Calculated properties

rhombohedral AlBAs2 (R3m); PBEsol; second-order elastic constant C33: 226.0 GPa; second-order elastic constant C44: 43.87 GPa; Poisson's ratio from the Hill-averaged bulk and shear moduli: 0.245; HV (empirical estimate): 8.480 GPa; polycrystalline P-wave velocity: 6.217 km s⁻¹; polycrystalline transverse sound velocity: 3.613 km s⁻¹
tetragonal Fe2NbZr3 (P4/mmm), cell parameters taken from Ti3NbFe2; r2SCAN; second-order elastic constant C33: 310.9 GPa; second-order elastic constant C44: 95.18 GPa; Poisson's ratio from the Hill-averaged bulk and shear moduli: 0.375; polycrystalline P-wave velocity: 6.440 km s⁻¹; polycrystalline transverse sound velocity: 2.876 km s⁻¹; Debye temperature from elastic wave velocities: 397.8 K
rhombohedral Ag3IrSr4 (R-3m); PBEsol; second-order elastic constant C33: 74.76 GPa; second-order elastic constant C44: 17.31 GPa; Poisson's ratio from the Hill-averaged bulk and shear moduli: 0.303; polycrystalline P-wave velocity: 3.084 km s⁻¹; polycrystalline transverse sound velocity: 1.639 km s⁻¹; Debye temperature from elastic wave velocities: 183.2 K
InGaWO6 (P-31c); r2SCAN; second-order elastic constant C33: 216.4 GPa; second-order elastic constant C44: 72.35 GPa; Poisson's ratio from the Hill-averaged bulk and shear moduli: 0.313; polycrystalline P-wave velocity: 6.153 km s⁻¹; polycrystalline transverse sound velocity: 3.211 km s⁻¹; Debye temperature from elastic wave velocities: 474.6 K
Na3InCl6 (R-3); WC; second-order elastic constant C33: 35.33 GPa; second-order elastic constant C44: 10.88 GPa; Poisson's ratio from the Hill-averaged bulk and shear moduli: 0.297; polycrystalline P-wave velocity: 3.633 km s⁻¹; polycrystalline transverse sound velocity: 1.952 km s⁻¹; Debye temperature from elastic wave velocities: 219.2 K
tetragonal Mo4WNb5 (P4/mmm); r2SCAN; second-order elastic constant C33: 393.5 GPa; second-order elastic constant C44: 57.28 GPa; Poisson's ratio from the Hill-averaged bulk and shear moduli: 0.346; polycrystalline P-wave velocity: 5.700 km s⁻¹; polycrystalline transverse sound velocity: 2.768 km s⁻¹; Debye temperature from elastic wave velocities: 362.3 K
Cd5ZnS2Te4 (P3m1); r2SCAN; second-order elastic constant C33: 82.62 GPa; second-order elastic constant C44: 13.35 GPa; Poisson's ratio from the Hill-averaged bulk and shear moduli: 0.345; polycrystalline P-wave velocity: 3.547 km s⁻¹; polycrystalline transverse sound velocity: 1.726 km s⁻¹; Debye temperature from elastic wave velocities: 184.9 K
trigonal MgGeTeO6 (P312), cell parameters taken from CdGeTeO6; r2SCAN; second-order elastic constant C33: 97.98 GPa; second-order elastic constant C44: 23.96 GPa; Poisson's ratio from the Hill-averaged bulk and shear moduli: 0.250; polycrystalline P-wave velocity: 5.403 km s⁻¹; polycrystalline transverse sound velocity: 3.120 km s⁻¹; Debye temperature from elastic wave velocities: 450.4 K
rhombohedral Zn3N2 (zinc nitride) (R-3c); N12; second-order elastic constant C33: 180.0 GPa; second-order elastic constant C44: 42.95 GPa; Poisson's ratio from the Hill-averaged bulk and shear moduli: 0.345; polycrystalline P-wave velocity: 5.707 km s⁻¹; polycrystalline transverse sound velocity: 2.778 km s⁻¹; Debye temperature from elastic wave velocities: 416.0 K
tetragonal TaAuF6 (P4_2/mcm), cell parameters taken from AgTaF6; HSE06; second-order elastic constant C33: 43.56 GPa; second-order elastic constant C44: 0.73 GPa; Poisson's ratio from the Hill-averaged bulk and shear moduli: 0.458
rhombohedral SbGaCl6 (R-3); PBEsol; second-order elastic constant C33: 59.35 GPa; second-order elastic constant C44: 26.93 GPa; Poisson's ratio from the Hill-averaged bulk and shear moduli: 0.229; polycrystalline P-wave velocity: 3.844 km s⁻¹; polycrystalline transverse sound velocity: 2.280 km s⁻¹; Debye temperature from elastic wave velocities: 260.8 K
tetragonal Cr4W4Ta (I4/mmm); r2SCAN; second-order elastic constant C33: 487.5 GPa; second-order elastic constant C44: 105.8 GPa; Poisson's ratio from the Hill-averaged bulk and shear moduli: 0.308; polycrystalline P-wave velocity: 5.537 km s⁻¹; polycrystalline transverse sound velocity: 2.915 km s⁻¹; Debye temperature from elastic wave velocities: 400.7 K
tetragonal BaMoO4 (barium molybdate) (I4_1/amd); PBEsol; second-order elastic constant C33: 143.3 GPa; second-order elastic constant C44: 14.79 GPa; Poisson's ratio from the Hill-averaged bulk and shear moduli: 0.379; polycrystalline P-wave velocity: 4.187 km s⁻¹; polycrystalline transverse sound velocity: 1.850 km s⁻¹; Debye temperature from elastic wave velocities: 234.1 K [lab value: BaMoO4 (I41/a): Debye temperature = 295 K (calorimetric, relaxation calorimetry at very low temperatures)]
hexagonal ZrTe2 (zirconium ditelluride) (P6_3mc); r²SCAN+D3(BJ); second-order elastic constant C33: 33.74 GPa; second-order elastic constant C44: 8.04 GPa; Poisson's ratio from the Hill-averaged bulk and shear moduli: 0.242
K2CdGeO4 (I-4); r2SCAN; second-order elastic constant C33: 45.74 GPa; second-order elastic constant C44: 25.32 GPa; Poisson's ratio from the Hill-averaged bulk and shear moduli: 0.364; polycrystalline P-wave velocity: 4.269 km s⁻¹; polycrystalline transverse sound velocity: 1.974 km s⁻¹; Debye temperature from elastic wave velocities: 259.2 K
trigonal Pb3F4Br2 (P-3m1); HSE06; second-order elastic constant C33: 10.22 GPa; second-order elastic constant C44: 2.45 GPa